Calculated properties

Calculations on B2 RhZn with PBEsol yield a cell length a of 2.973 Å. In experiments on RhZn (Pm-3m), a = 3.009 Å (X-ray diffraction). With r2SCAN+rVV10, we obtain for Ruddlesden-Popper Sr3Ti2O7 with Ti-site Hf substitution (x = 1/2 per formula unit) (stress-free, space group C2, the ideal Ruddlesden-Popper cell's axes a ≤ b) (remark: not checked against measurements) an a-axis length of 3.924 Å, a cell length b of 3.924 Å, a c-axis length of 20.587 Å, a Vf.u. of 158.50 Å³ and an avg. ∠M–X–M (X = anion linking MX₆ octahedra) of 172.0 deg. With r²SCAN, we obtain for Zn/V co-substituted wurtzite AlN with cation-site fractions of 16.7% Zn and 8.33% V (stress-free, one quasi-random Al36Zn8V4N48 cell) (remark: not checked against measurements) a cell length a of 3.138 Å and a unit-cell parameter c of 5.032 Å. With r2SCAN+rVV10, we obtain for Ruddlesden-Popper Ca3Hf2O7 ((001) film at 0% biaxial strain, space group Cmc21, the ideal Ruddlesden-Popper cell's axes a ≤ b) (remark: not checked against measurements) an a-axis length of 4.003 Å, a cell length b of 4.003 Å, a c-axis length of 19.742 Å, a Vf.u. of 158.17 Å³ and an avg. ∠M–X–M (X = anion linking MX₆ octahedra) of 147.3 deg. Calculations on sphalerite-type GaN with Er occupying 41.7% of the cation sublattice (stress-free, one quasi-random Ga28Er20N48 cell) with r2SCAN+rVV10 (remark: not checked against measurements) yield a cell length a of 4.778 Å. Calculations on layered hexagonal (held flat) Al0.75Sc0.25N with La on 16.7% of the cation sites (clamped to the wurtzite phase's (0001) plane at 0% biaxial strain, one quasi-random Al28Sc12La8N48 cell) with r2SCAN+rVV10 (remark: not checked against measurements) yield a cell length a of 3.364 Å and a unit-cell parameter c of 4.958 Å. With r2SCAN+rVV10, we obtain for wurtzite AlN with B on 4.17% of the cation sites and Y on 4.17% of the cation sites (stress-free, one quasi-random Al44B2Y2N48 cell) (remark: not checked against measurements) a cell length a of 3.111 Å and a unit-cell parameter c of 4.975 Å. With r²SCAN, we obtain for hexagonal wurtzite GaN ((0001) film at +3% biaxial strain) (remark: not checked against measurements) a cell length a of 3.279 Å and a unit-cell parameter c of 5.110 Å. Calculations on NaCl-type ZnO with 25% Li and 25% Sc substitution on the cation sublattice (stress-free, one quasi-random Zn24Li12Sc12O48 cell) with LDA (remark: not checked against measurements) yield a cell length a of 4.228 Å. With r2SCAN+rVV10, we obtain for rutile TiO2 with 2 Ti replaced by Bi and 1 oxygen vacancy in a supercell of 8 formula units (lowest arrangement found, stress-free, space group Cm, the ideal rutile cell's axes a ≤ b) (remark: not checked against measurements) an a-axis length of 4.808 Å, a cell length b of 4.808 Å, a c-axis length of 3.056 Å, a Vf.u. of 35.18 Å³ and a greatest deviation of any interaxial angle from 90° of 4.8 deg. Calculations on the 16-formula-unit anatase TiO2 cell containing 1 Pb_Ti and 1 oxygen vacancy (V_O) (lowest arrangement found, stress-free, space group Pm, the ideal anatase cell's axes a ≤ b) with LDA (remark: not checked against measurements) yield an a-axis length of 3.733 Å, a cell length b of 3.754 Å, a c-axis length of 9.583 Å, a Vf.u. of 33.57 Å³ and a greatest deviation of any interaxial angle from 90° of 0.9 deg. Calculations on Ca/Ti co-substituted wurtzite Al0.67Sc0.33N with cation-site fractions of 2.08% Ca and 2.08% Ti (stress-free, one quasi-random Al30Sc16TiCaN48 cell) with PBEsol (remark: not checked against measurements) yield a cell length a of 3.290 Å and a unit-cell parameter c of 4.967 Å.